DFT results

AgSnN (P6_3mc, no. 186); PET-OMat-S (machine-learned potential) (remark: without LO-TO splitting); highest-frequency Γ mode without LO–TO splitting 434 1/cm
ordered Sn0.25Ge0.25Si0.5O2 (Pmmm, no. 47), uniaxial strain ∥ [010]: +1.5%; GGA-PBEsol; electron band mass 0.29 m0
hexagonal K3Sb; GGA-PBEsol; cell volume per atom 42 Å³/atom; vs measured: volume 42.02 Å³/atom (diffraction)
NiPd (R-3m); GGA-PBE; net magnetization 0.5 Bohr magnetons per atom
MgSn2O3, 2D form, uniaxial strain of +2% parallel to the shortest primitive vector; LDA; ionisation energy 5.1 eV
Mg3S2Se (I-4m2, no. 119); MACE-MPA-0 (machine-learned potential); cell volume per atom 25 Å³/atom
VPtS4 (P2/m, no. 10); HSE; maximum local spin moment 1.075 μ_B
θ-Al2O3 (C2/m, no. 12), (001) plane strained biaxially by +1%; revPBE+D3(BJ); m_h* (harmonic average over directions) 3.837 m0; E(ε) − E(0) 2.338 meV atom⁻¹; average in-plane stress (σ_xx + σ_yy)/2 (tensile > 0) 3.992 GPa